| Formula | Space group | System | Functional | Result | observed |
|---|---|---|---|---|---|
| hexagonal Mn3Sn | - | - | DFT (PBEsol) | density of electronic states g(E) within roughly 0.4 eV on either side of the Fermi level 1.250 states/eV per atom; spin polarization near E_F 31.95 %; maximum local spin moment 1.647 μ_B | ordered moment 3 μB (hexagonal, AB-stacked breathing kagome, for Mn, neutron diffraction) |
| Cu3AsTe4 | I-42m | - | HSE12s | density of electronic states g(E) within roughly 0.4 eV on either side of the Fermi level 0.209 states/eV per atom | - |
| MgPd4Sb | C2/m | neutral Pd antisite on the Mg site, supercell size: 36 atoms | r2SCAN meta-GGA | density of electronic states g(E) within roughly 0.4 eV on either side of the Fermi level 0.396 states/eV per atom | - |
| Au3Ag7In2 | P2/m | Cd atom occupying an In lattice site, 1 out of 4 | r²SCAN-L | density of electronic states g(E) within roughly 0.4 eV on either side of the Fermi level 0.314 states/eV per atom | - |